Calculated properties

## orthorhombic ordered Ti3Al0.5Ga0.5N [#38]
r2SCAN results
E_form: -1.2 eV per atom

## tetragonal Ba5 Bi2 O2 [#123]
PBEsol results
bulk modulus K: 40 GPa

## orthorhombic Au2 V1 [#63], +2.4% equibiaxial strain in (010)
HSE06 results
V/N: 18 Å³ per atom
expt.: unstrained Au2 V1 (Cmcm): volume 15.93 Å³/atom (diffraction)

## Cl1 Te1 Y1, 2D form, in the BiTeCl lattice
GLLB-SC results
calculated E_gap: 3.7 eV

## orthorhombic Au4 Bi1 In2 Sb1 [#66]
rMS-RPBEl results
remark: doubtful
density of electronic states g(E) within roughly 0.4 eV on either side of the Fermi level: 0.400 states/eV per atom

## hexagonal Ge1 Mn1 Zr1 [#189], ++− spin pattern
LDA results
relative total energy (ferromagnetic start = 0): 0.000 meV per Mn atom

## MnFe2CoNi [Fmm2], +2% uniaxial strain along [010]
PBEsol results
longest Fe bond length in the first coordination shell: 2.413 Å
strain averaged over the two transverse directions: -0.700 %

## Mg2SiSe4 [P-3m1]
HSE06 results
calculated direct gap E_g,dir: 2.243 eV
median photon energy hν for optical transitions: 7.044 eV

## Cu4Lu4Se7S [Imm2]
mBJ results
hole eff. mass (directional harmonic avg.): 1.602 m0

## tetragonal Fe1 Hf1 Pd6 [#123]
r²SCAN+rVV10 results
density of electronic states g(E) within roughly 0.2 eV on either side of the Fermi level: 0.363 states/eV per atom
spin polarisation of the electronic states near the Fermi level: -13.53 %
largest on-site spin moment: 3.683 Bohr magnetons
orbital magnetic moment μ_L of the most magnetic species: 0.051 Bohr magnetons

## triclinic As1 In1 S3 Se1 [#1]
HSE06 results
V/N: 28 Å³ per atom

## LuIrAl [P-62m], -3.6% biaxial strain in the (0001) plane
PBEsol results
lowest zone-centre optic mode frequency (negative when imaginary): 79.36 1/cm

## tetragonal Ba1 Li2 O4 Si1 [#121], +2% equibiaxial strain in (100)
r²SCAN+rVV10 results
total energy per atom referenced to zero strain: 3.689 meV per atom
⟨σ_∥⟩ (tension positive): 2.572 GPa

## Fe2TeS6 [P42/mnm], at 5 GPa
rSCAN results
density of electronic states g(E) within roughly 0.4 eV on either side of the Fermi level: 0.511 states/eV per atom
spin polarisation of the electronic states near the Fermi level: -21.18 %
largest on-site spin moment: 1.822 Bohr magnetons

## cubic Co1 Ga1 Rh1 Ti1 [#216]
HSE06 results
remark: not the ground state
E_form: -0.9 eV per atom

## orthorhombic Au1 Cs3 Ge4 [#59], uniaxial strain ε = -1.5% along [010]
r2SCAN results
total energy per atom referenced to zero strain: 0.687 meV per atom
axial stress under uniaxial loading (tensile positive): -0.318 GPa

## orthorhombic Al5 Co2 Ni1 Pt2 [#38], uniaxial strain ε = +2.4% along [010]
PBEsol+DMFT results
calculated E_gap: 0.0 eV

## orthorhombic Cd1 F4 H2 [#70]
vdW-DF2 results
remark: without LO-TO splitting
top zone-centre optical mode: 1438 1/cm

## hexagonal Al3 Ni1 Pd1 Pt1 Zr3 [#190]
TM results
remark: doubtful: it includes the strain energy of another functional's geometry
ΔE relative to the P-6 configuration: -1.753 meV per atom

## trigonal Al1 B1 Ga2 P3 Sb1 [#156]
r2SCAN results
density of electronic states g(E) within roughly 0.2 eV on either side of the Fermi level: 0.131 states/eV per atom

## monoclinic Au1 Cd5 [#11]
PBEsol results
V/N: 20 Å³ per atom

## tetragonal Au3 Zr5 [#123]
PBEsol+SOC results
density of electronic states g(E) within roughly 0.2 eV on either side of the Fermi level: 0.749 states/eV per atom

## hexagonal Al1 Co1 La3 S7 [#173], FM spin arrangement
r2SCAN results
V/N: 23 Å³ per atom

## cubic Bi1 Ca1 Cu1 [#216]
PBEsol+D3 results
density of electronic states g(E) within roughly 0.2 eV on either side of the Fermi level: 0.071 states/eV per atom